{"formula": "BaSnS2", "sg": "P21/c", "case": "(010) surface, 6.0 Å film", "xc": "HSE06@PBE", "calculated smallest valence-to-conduction band gap at the same k-point [eV]": 2.822, "experimental value": "bulk BaSnS2 (monoclinic, P21/c): band gap 2.4 eV"}
{"formula": "(001) TiCu4S4 surface", "sg": "I-42m, No. 121", "case": "5.2-Å-thick slab", "xc": "WC", "calculated smallest valence-to-conduction band gap at the same k-point [eV]": 1.201}
{"formula": "Ge2CO2", "sg": "I-4m2, No. 119", "xc": "PBE+D2", "calculated smallest valence-to-conduction band gap at the same k-point [eV]": 1.461}
{"formula": "(111) cubic Ag2O surface", "case": "8.0-Å-thick slab", "xc": "HSE06+D3(BJ)-ATM", "calculated smallest valence-to-conduction band gap at the same k-point [eV]": 1.624, "experimental value": "bulk Ag2O (Pn-3m): band gap 1.2 eV (300 K)"}
{"formula": "(11-20) ordered Sc0.5Al0.5N surface", "sg": "R-3m, No. 166", "case": "7.6-Å-thick slab", "xc": "BLYP", "calculated smallest valence-to-conduction band gap at the same k-point [eV]": 0.873}
{"formula": "2H-WTe2", "sg": "P63/mmc", "case": "sheet, 2 layers", "xc": "HSE06@PBE", "calculated smallest valence-to-conduction band gap at the same k-point [eV]": 1.466}
{"formula": "(11-20) ordered In0.5Al0.5As surface", "sg": "P3m1, No. 156", "case": "4.1-Å-thick slab", "xc": "HSEsol", "calculated smallest valence-to-conduction band gap at the same k-point [eV]": 2.662}
{"formula": "CdI2-type MgI2", "sg": "P-3m1", "case": "sheet, 1 layer", "xc": "rVV10", "calculated smallest valence-to-conduction band gap at the same k-point [eV]": 3.812}
{"formula": "(11-20) CdSnSbBi surface", "sg": "R3m, No. 160", "case": "4.7-Å-thick slab", "xc": "PBEsol", "calculated smallest valence-to-conduction band gap at the same k-point [eV]": 0.676}
{"formula": "wurtzite CdO", "sg": "P63mc", "case": "(10-10) surface, 15.5 Å film", "xc": "HSE06", "calculated smallest valence-to-conduction band gap at the same k-point [eV]": 1.166, "experimental value": "CdO (Fm-3m): smallest direct gap 2.29 eV (polycrystal, optical, degenerate n-type, annealed at 1000 C, Burstein-shifted, photocurrent spectroscopy)"}
{"formula": "orthorhombic tridymite (SiO2)", "sg": "C2221", "case": "(110) surface, 13.2 Å film", "xc": "HSE06@PBE", "calculated smallest valence-to-conduction band gap at the same k-point [eV]": 3.466, "experimental value": "bulk SiO2 (P42/mnm): optical gap 8.75 eV (single crystal, 290 K, optical absorption threshold)"}
{"formula": "PtHfS4", "sg": "P2/m, No. 10", "case": "sheet, 1L nanosheet", "xc": "HSE06@PBE", "remark": "doubtful: the cell's symmetry or starting geometry may have kept it from a lower structure", "calculated smallest valence-to-conduction band gap at the same k-point [eV]": 2.101}
{"formula": "HfSiC2", "sg": "P63mc, No. 186", "xc": "HSE06@PBE", "calculated smallest valence-to-conduction band gap at the same k-point [eV]": 1.845}
{"formula": "(100) orthorhombic MgSiN2 surface", "case": "13.3-Å-thick slab", "xc": "HSE06@PBE", "calculated smallest valence-to-conduction band gap at the same k-point [eV]": 3.570, "experimental value": "MgSiN2 (Pna21): smallest direct gap 6.35 eV (film, optical transmittance)"}
{"formula": "příbramite (CuSbSe2)", "case": "(010) surface, 8.1-Å-thick slab", "xc": "r2SCAN", "calculated smallest valence-to-conduction band gap at the same k-point [eV]": 1.072}
{"formula": "BiKS2", "sg": "R-3m, No. 166", "xc": "PBE0@PBE", "calculated smallest valence-to-conduction band gap at the same k-point [eV]": 3.089, "experimental value": "BiKS2 (alloy, Fm-3m): band gap 1.23 eV (diffuse reflectance)"}
{"formula": "(100) ordered Hf0.5Zr0.5O2 surface", "sg": "Pmmn, No. 59", "case": "5.4-Å-thick slab", "xc": "PBE0@PBE", "calculated smallest valence-to-conduction band gap at the same k-point [eV]": 5.061}
{"formula": "(11-20) AlGa2As3 surface", "sg": "P3m1, No. 156", "case": "10.1-Å-thick slab", "xc": "HSE06", "calculated smallest valence-to-conduction band gap at the same k-point [eV]": 1.779}
{"formula": "zincite (ZnO)", "case": "(11-20) surface, 8.2-Å-thick slab", "xc": "PBE", "calculated smallest valence-to-conduction band gap at the same k-point [eV]": 1.324, "experimental value": "bulk ZnO (wurtzite, P63mc): band gap 3.37 eV (bulk)"}
{"formula": "ordered In0.75Ga0.25Se", "sg": "Pm, No. 6", "case": "sheet, 1L nanosheet", "xc": "PBE+D3(BJ)", "calculated smallest valence-to-conduction band gap at the same k-point [eV]": 1.737}
{"formula": "(100) AlGa2AsSb2 surface", "sg": "Imm2, No. 44", "case": "6.4-Å-thick slab", "xc": "WC", "remark": "doubtful: the gap is so narrow that the bands may be crossed or inverted", "calculated smallest valence-to-conduction band gap at the same k-point [eV]": 0.393}
{"formula": "HfZrS4", "sg": "I-4m2", "case": "(100) surface, 5.1 Å film", "xc": "HSE06@PBE", "calculated smallest valence-to-conduction band gap at the same k-point [eV]": 2.682}
{"formula": "Zn2SeTe", "sg": "R3m", "case": "(11-20) surface, 4.2 Å film", "xc": "LDA", "calculated smallest valence-to-conduction band gap at the same k-point [eV]": 2.528, "experimental value": "bulk ZnSe0.5Te0.5 (alloy, F-43m): band gap 2.3 eV"}
{"formula": "w-BN", "sg": "P63mc", "case": "(11-20) surface, 3.8 Å film", "xc": "LDA", "calculated smallest valence-to-conduction band gap at the same k-point [eV]": 2.618, "experimental value": "BN (hexagonal (layered), P63/mmc): smallest direct gap 6.42 eV (film, 300 K, photocurrent excitation spectroscopy)"}